## ScZnSb (F-43m, no. 216)
PBEsol results
mass per unit volume: 5.919 g/cc
mean distance to the closest neighbouring atom: 2.765 Å
a: 6.386 Å
mean distance between the zinc site and the 8 closest atoms: 2.765 Å

## clausthalite (lead monoselenide)
PBEsol results
mass per unit volume: 8.358 g/cc
mean distance to the closest neighbouring atom: 3.052 Å
a: 6.104 Å
mean distance between the lead site and the 6 closest atoms: 3.052 Å
lab value: density = 8.26 g/cm³ (rock salt), a = 6.152 Å (rock-salt)

## rock-salt magnesium monosulfide (Fm-3m, no. 225), -1.5% uniaxial strain along [110]
PBEsol results
mass per unit volume: 2.717 g/cc
mean distance to the closest neighbouring atom: 2.575 Å
shortest center-to-vertex distance in the S coordination polyhedron: 2.575 Å
distance from sulfur to the furthest atom in its first coordination sphere: 2.598 Å
average transverse strain: 0.331 %
lab value: unstrained MgS (NaCl type, Fm-3m): density = 2.66 g/cm³

## MgGeSe3 (R-3, no. 148)
PBEsol results
mass per unit volume: 4.984 g/cc
mean distance to the closest neighbouring atom: 2.566 Å
a: 6.552 Å
unit-cell parameter c: 17.95 Å
mean distance between the selenium site and the 4 closest atoms: 2.634 Å

## TiAgGa2 (P4/mmm, no. 123)
PBEsol results
mass per unit volume: 7.869 g/cc
mean distance to the closest neighbouring atom: 2.774 Å
a: 4.058 Å
unit-cell parameter c: 3.782 Å
mean distance between the gallium site and the 12 closest atoms: 2.806 Å

## Hf3GeO8 (Immm, no. 71)
PBEsol results
mass per unit volume: 8.764 g/cc
mean distance to the closest neighbouring atom: 1.974 Å
a: 6.263 Å
cell parameter along the b axis: 6.674 Å
unit-cell parameter c: 6.674 Å
average bond length from Ge to its 6 closest atoms: 1.937 Å

## Ga2YN3 (P3m1)
PBEsol results
mass per unit volume: 5.578 g/cc
mean distance to the closest neighbouring atom: 1.992 Å
a: 3.338 Å
unit-cell parameter c: 8.342 Å
mean distance between the yttrium site and the 4 closest atoms: 2.183 Å

## InAl2P3 (I-4m2)
PBEsol results
mass per unit volume: 3.296 g/cc
mean distance to the closest neighbouring atom: 2.401 Å
a: 3.963 Å
unit-cell parameter c: 16.79 Å
mean distance between the indium site and the 4 closest atoms: 2.519 Å

## B19 AuCd
PBEsol results
mass per unit volume: 14.09 g/cc
mean distance to the closest neighbouring atom: 2.891 Å
a: 4.810 Å
cell parameter along the b axis: 3.065 Å
unit-cell parameter c: 4.947 Å
mean distance between the gold site and the 12 closest atoms: 2.960 Å
lab value: a = 4.76 Å (β', oP4, on the paper's own axes); AuCd (trigonal, P31m): density = 14.02 g/cm³ (298 K, X-ray density, X-ray diffraction)

## MoVC (P3m1)
PBEsol results
mass per unit volume: 7.700 g/cc
mean distance to the closest neighbouring atom: 2.038 Å
a: 2.955 Å
unit-cell parameter c: 4.533 Å
mean distance between the molybdenum site and the 3 closest atoms: 2.094 Å

## TaSb2 (tantalum diantimonide) (C2/m, no. 12)
PBEsol results
mass per unit volume: 10.61 g/cc
mean distance to the closest neighbouring atom: 2.840 Å
a: 10.23 Å
cell parameter along the b axis: 3.635 Å
unit-cell parameter c: 8.285 Å
conventional-cell β: 120.4 degrees
lab value: a = 10.222, b = 3.645, c = 8.291 Å (polycrystal, 295 K, X-ray diffraction, on the paper's own axes)

## NbC (niobium(IV) carbide) (P-6m2, no. 187)
PBEsol results
mass per unit volume: 7.677 g/cc
mean distance to the closest neighbouring atom: 2.258 Å
a: 3.027 Å
unit-cell parameter c: 2.859 Å
mean distance between the niobium site and the 6 closest atoms: 2.258 Å
lab value: NbC (Fm-3m): density = 7.6 g/cm³ (given as specific gravity)